strontium platinum fluoride (SrPtF6) [Fm-3m], (001) plane strained biaxially by +4.5%
functional: DFT-LDA
remark: doubtful
average electron effective mass: 1.54 m0

Ag-In-Sn-Bi compound Ag3InSn3Bi [Pmm2]
functional: DFT (PBEsol)
theoretical density: 8.918 g cm⁻³
mean NN distance: 2.948 Å
a: 5.031 Å
b: 7.349 Å
unit-cell parameter c: 5.055 Å
⟨dNN⟩ (Ag site, 6-fold coordination): 2.940 Å

RbLiMoO4 [P63]
functional: HSE06 hybrid DFT
E_f: -2.17 eV/atom

Sc2HfNiCu2Al3 [Amm2], (001) plane strained biaxially by +2.4%
functional: PET-OMat-S (machine-learned potential)
strain energy Es: 9.661 meV per atom
average of the two in-plane principal stresses (tension taken as positive): 3.761 GPa

tantalum molybdenum nitride (TaMoN) [P4/nmm], -1% [001] uniaxial strain
functional: PET-OMAD-S (machine-learned potential)
V/N: 12.1 A^3/atom
experiment: unstrained TaMoN (P4/nmm): volume = 12.34 Å³/atom (diffraction)

Zr2N2BrI [Pmm2]
functional: rev-vdW-DF2
E_f: -1.76 eV/atom

Hf-Ag-Zn compound HfAgZn2 [Fm-3m], at the lattice parameters of LaAgZn2
functional: r2SCAN meta-GGA
mean NN distance: 2.995 Å
⟨dNN⟩ (Hf site, 8-fold coordination): 2.995 Å

lead cadmium selenide (PbCdSe2) [I-42d]
functional: SOGGA
average electron effective mass: 0.46 m0